DFT results

* CdO in #160: r2SCAN modulus of rigidity 16.4 GPa, Young's modulus of elasticity 46.8 GPa, Poisson coefficient 0.43, density 6.54 g/cm3, bulk modulus 106 GPa, elastic anisotropy (universal index) 0.37 [experimental value: CdO (Fm-3m): density 8.1 g/cm³ (298 K), bulk modulus 147 GPa (powder, high-pressure X-ray diffraction)]
* ZrNiC in P-62m: r2SCAN average QTAIM charge of Zr 1.76 e, average QTAIM charge of Ni -0.15 e, average QTAIM charge of C -1.61 e
* NaLi6TaO6 in R-3m: r2SCAN EFG tensor eigenvalue Vzz for O 1.91 ×10²¹ V/m², EFG asymmetry parameter η at the O site 0.51, magnitude of the O quadrupole coupling constant 1.18 MHz, highest O NQR frequency 0.338 MHz
* Cl8Np2Rb in #2: r²SCAN+U mean atomic volume 26.6 A^3/atom
* La6S2SeTe3 in #12: r²SCAN+rVV10 width of the photon-energy range with hyperbolic dispersion 0.12 eV, ⟨ε2^inter⟩ (800–2500 nm) 29
* Ag2O4Te in #55: r2SCAN Fermi-level DOS including spin-orbit effects 0.03 per eV per atom
* SiTaY in #139: r2SCAN net magnetic moment μ 0.00 μ_B/atom
* AlIr7 in #225: r2SCAN Fermi-level density of states 0.64 per eV per atom
* Cs2O13P3Sb3 in #2: r2SCAN electron effective mass 3.30 m_e
* Ca2InO6Pd in #14: HSE06 largest magnitude of the magnetisation integrated over one Pd-centred atomic sphere 0.32 μ_B, largest magnitude of the magnetisation integrated over one O-centred atomic sphere 0.17 μ_B
* Al2Ge2Sc in #164: r2SCAN average QTAIM charge of Sc 1.52 e, average QTAIM charge of Al 1.79 e, average QTAIM charge of Ge -2.55 e
* DyGa2 in #191: r2SCAN ħω_p (intraband, unscreened) 4.89 eV, lowest unscreened intraband plasma energy over electric-field directions 4.32 eV, lowest plasmon frequency 14.25 eV, solar absorptivity of the opaque material 50 %, visible transmittance T_vis at a film thickness of 10 nm 28 %, width of the photon-energy range with hyperbolic dispersion 0.00 eV